- Al2TaNbO8 (space group I-4, #82): MACE-MPA-0 (machine-learned potential) Hill-averaged shear modulus G_H 55.67 GPa, E_Hill 152.6 GPa, ν (Hill average) 0.370, longitudinal sound velocity v_l (polycrystalline) 6.553 km/s, transverse acoustic velocity v_T in polycrystalline form 2.974 km/s, Θ_D (elastic) 463.0 K
- InNaO (space group P4/mmm, #123), -0.75% biaxial strain in the (001) plane: CHGNet 0.3.0 (machine-learned potential) atomic volume 17 A^3/atom
- B2 RuAl (space group Pm-3m, #221), +1.6% uniaxial strain along [001], other dimensions held: PET-MAD-S 1.6 (machine-learned potential) (remark: without LO-TO splitting) highest Γ-point phonon frequency 311 cm^-1
- Al4P3As (space group Amm2, #38): SevenNet-l3i5 (machine-learned potential) Θ_D (elastic) 453.9 K
- Rb6Co2O5 (space group P4_2/mnm, #136): PBE+U cell length a 6.928 Å, lattice parameter c 12.45 Å
- Ba2ZrTiO6 (space group Pmm2, #25), +0.75% uniaxial strain along [001]: LAK (remark: doubtful) hole effective mass m_h* harmonically averaged over directions 1.384 m0
- Ag4Bi (space group Ccce, #68), at 1.5 GPa: DFT (LDA) density of states N(E) averaged over approximately E_F ± 0.2 eV 0.317 states/eV per atom
- Mo2S3Te, sheet: HSE06@PBE calculated smallest direct gap 2.032 eV
- MnP-type WP (space group Pnma), +1% uniaxial strain along [100]: DFT-r2SCAN density of states N(E) averaged over approximately E_F ± 0.2 eV 0.381 states/eV per atom
- RuRhAl2 (space group P2/m, #10), P2/m order: DFT-PBE atomic volume 14 A^3/atom
- Ti3Co2Ni2Si5 (space group Pmm2, #25), +1% biaxial strain in the (001) plane: DFT-PBE density of states N(E) averaged over approximately E_F ± 0.4 eV 0.419 states/eV per atom, energy difference ΔE with respect to the unstrained lattice 2.293 meV/atom, mean in-plane normal stress in the tension-positive convention 2.482 GPa
- rock-salt InSb (space group Fm-3m, #225): DFT-PBEsol atomic volume 28 A^3/atom [measured: InSb (F-43m): volume = 33.98 Å³/atom (diffraction)]
- Li4TiCO6 (space group C2, #5), -2% biaxial strain in the (001) plane: DFT-r2SCAN (remark: doubtful) m_e* 6.22 m0
- BaSrMn2O6 (space group P63/mmc), +3% biaxial strain in the (0001) plane: CHGNet 0.3.0 (machine-learned potential) (remark: not the ground state) energy difference ΔE with respect to the unstrained lattice 11.99 meV/atom, mean in-plane normal stress in the tension-positive convention 4.896 GPa
- NaLiClBr (space group R3m, #160): DFT-PBE E_f -1.7 eV/atom
- RuCo (space group Pm, #6), -0.75% biaxial strain in the (001) plane: DFT (LDA) density of states N(E) averaged over approximately E_F ± 0.2 eV 1.379 states/eV per atom, spin polarization near the Fermi level -1.08 %, largest local spin magnetic moment μ_spin 1.037 μB